GGA-PBEsol predicts that the (001) surface of Ca2GeS4 [Fddd] (11.3 Å film) has an E_vac − E_CBM of 4.07 eV.
rSCAN predicts that La2Ru5Si4 (lanthanum ruthenium silicide) [Fmmm] has an electronic DOS in a window of about ±0.4 eV centered on the Fermi energy of 0.312 states/eV per atom.
r²SCAN+D4 gives a (110) slab of intermetallic Ag4Al [I4/m] (9.0 Å slab) (remark: doubtful) a workfunction of 4.00 eV.
HSE gives the (001) surface of CsAlSe2 [C2/c] (11.1 Å film) a theoretical minimum vertical band gap of 3.510 eV.
r²SCAN gives ordered In0.6Al0.4N [Imm2] a unit cell dimension a of 3.330 Å, a b of 17.04 Å and a c of 4.684 Å.
GGA-PBEsol predicts that the (101) surface of PrCo2B2 [I4/mmm] (13.2 Å film) has a workfunction of 4.75 eV.
LDA gives ScBiSe3 [R3m] (remark: doubtful: it includes the strain energy of another functional's geometry) an enthalpy of formation of -1.00 eV per atom.
r²SCAN predicts that the F_O defect in Ba2ScAsO6 [Fm-3m] (substitution level 1/24) has a substitutional energy of -0.23 eV.
HISS+SOC predicts that a (100) slab of Sr2Ca2SbBiO [I4mm] (11.9 Å slab) (remark: doubtful: it includes the strain energy of another functional's geometry) has a surface formation energy of 0.94 J/m2.
r²SCAN gives WPd3Au [Cm] a volume of 15.3 Å^3/atom.
r²SCAN predicts that a (010) slab of intermetallic CoPt2Ni3 [Cm] (7.9 Å slab) has a surface formation energy of 2.22 J/m2.
As measured, bulk B2O3 (α, hexagonal, P3121) has a band gap of 9.0 eV. r²SCAN predicts that a (010) slab of beta-diboron trioxide (6.9 Å slab) has a theoretical VBM–CBM gap of 7.30 eV.
HSEsol gives Ca2BiO4 (calcium bismuth oxide) [Fd-3m] an electronic DOS in a window of about ±0.4 eV centered on the Fermi energy of 0.333 states/eV per atom.
LDA predicts that the Ga_In^{0} defect (site 2 of 2) in Sc3In3Ga2N8 (scandium indium gallium nitride) [C2/m] (48-atom cell, chemical potentials of the pure elements) (remark: doubtful: it includes the strain energy of another functional's geometry) has a defect formation energy of -0.48 eV.
HSE predicts that MnHfAs2O8 [I-4m2] (remark: not the ground state) has a theoretical maximum bandgap in the neighbourhood of the Fermi energy of 3.797 eV, a theoretical highest occupied to lowest unoccupied eigenvalue gap of 3.797 eV and a largest atomic spin magnetic moment of 4.498 μB.
HISS gives the V_Pd^{0} defect (11-fold site) in YPd5Si (yttrium palladium silicide) [P4/mmm] (28-site supercell) an electronic DOS in a window of about ±0.4 eV centered on the Fermi energy of 0.143 states/eV per atom.
Measurements on AlSb (F-43m) find a volume of 28.86 Å³/atom (diffraction). r²SCAN gives wurtzite aluminium antimonide a volume of 29.6 Å^3/atom.
r²SCAN gives intermetallic Fe2PdMn6 [C2/m] (remark: not the ground state; doubtful) a volume of 13.8 Å^3/atom.
HISS predicts that the (010) surface of Na3SbCo2O6 [C2/m] (13.6 Å film) has a largest atomic spin magnetic moment of 2.719 μB.
HSE predicts that intermetallic AuAgIn [I4mm] has a theoretical VBM–CBM gap of 0.00 eV.
MS-B86bl gives Cr substituting for Ga in beta-GaS [P63/mmc] (1 in 16) a net spin magnetisation per cell of 2.996 μB and a largest atomic spin magnetic moment of 3.051 μB.
HSE gives a (100) slab of intermetallic Co2AgCu [I4/mmm] (7.1 Å slab) (remark: doubtful: the cells may be in different spin or electronic states, so their differences needn't come from the stated change) a magnetic moment of 1.02 μB per atom.
r²SCAN gives a neutral In interstitial in In3Al2NP4 [Cm] (30-atom cell) a net spin magnetisation per cell of 1 μB.
GGA-PBEsol predicts that Ga substituting for Si in beta-Sr2SiO4 [P21/c] (1 in 4) has a net spin magnetisation per cell of 1 μB and a largest atomic spin magnetic moment of 0.424 μB.
HSE predicts that Cl substituting for F (2-fold site) in a sheet of PtOF2 (1 in 16) has a unit cell dimension a of 4.940 Å, a b of 4.988 Å, a geometric thickness (center to center of the outermost atoms) of 5.755 Å, a mean distance between the dopant and its 2 nearest neighbours of 2.272 Å and a relative change in area per atom of 1.373 %.
r²SCAN+rVV10 gives intermetallic Mg2PdGa3 [P63/mmc] an electronic DOS in a window of about ±0.4 eV centered on the Fermi energy of 0.239 states/eV per atom.
GGA-PBEsol gives the V_Si^{0} defect in BaAg2SiSe2Te2 [C2] (32-atom cell, chemical potentials of the pure elements) a defect formation energy of 2.13 eV.
r²SCAN+D4 predicts that a neutral H interstitial in Ba3Se2Po [P-3m1] (24-atom cell, from the pure elements) has a defect formation energy of 1.61 eV.
LDA gives As substituting for Sc in rock-salt ScS [Fm-3m] (1 in 16) an electronic DOS in a window of about ±0.4 eV centered on the Fermi energy of 0.650 states/eV per atom.
SevenNet-0 (machine-learned potential) predicts that the V_F^{0} defect in tantalum dioxide fluoride [Imma] (32-atom cell, chemical potentials of the pure elements) has a defect formation energy of 4.79 eV.
LDA gives a (10-10) slab of intermetallic WPt3 [P63/mmc] (9.5 Å slab) an electronic DOS in a window of about ±0.2 eV centered on the Fermi energy of 0.716 states/eV per atom.
GGA-PBEsol gives a (110) slab of intermetallic FeZn2 [I4/mmm] (3.6 Å slab) a surface formation energy of 1.53 J/m2.